We ran HISS on Al3P2As (space group Pmn21) and found that its computed band gap is 2.28 eV.
We ran DD-RSH-CAM+SOC on HgNO2 (space group P21/c) (at 6 GPa) and found that its computed band gap is 2.70 eV.
We ran HISS on Ba2ZrSnO6 (space group Fm-3m) (at 3 GPa) and found that its computed band gap is 7.12 eV. Experiment gives BaZr0.5Sn0.5O3 (alloy, Pm-3m) at ambient pressure a band gap of 4.2 eV (UV-vis diffuse reflectance at room temperature).
We ran r2SCAN on ordered GaAs0.5Sb0.5 (space group Cm) (+1.5% uniaxial strain along [100]) and found that its computed band gap is 0.29 eV. When unstrained GaAs0.5Sb0.5 (alloy, F-43m) is measured, the band gap is 0.81 eV.